First-principles data

Calculations on a (100)-oriented orthorhombic MnBiO3 surface (5.6 Å film) with HSE yield a calculated Eg of 1.60 eV. When bulk MnBiO3 (monoclinic distorted perovskite, C2/c) is measured, the band gap is 0.9 eV (powder, soft X-ray emission and absorption). Calculations on a (010)-oriented monoclinic Cu2SbTe3 surface in Cc (7.3 Å film) with r²SCAN yield a work function φ of 5.08 eV. Calculations on O substituting for N (site 2 of 4) in HfZr6N7 in I4/mmm (14.3% O) with optB86b-vdW yield a density of electronic states g(E) within roughly 0.4 eV on either side of the Fermi level of 0.352 states/eV per atom. With r²SCAN, we obtain for a (100)-oriented orthorhombic Co2Y2Mg3 surface in Cmmm (5.6 Å film) a density of electronic states g(E) within roughly 0.2 eV on either side of the Fermi level of 0.934 states/eV per atom.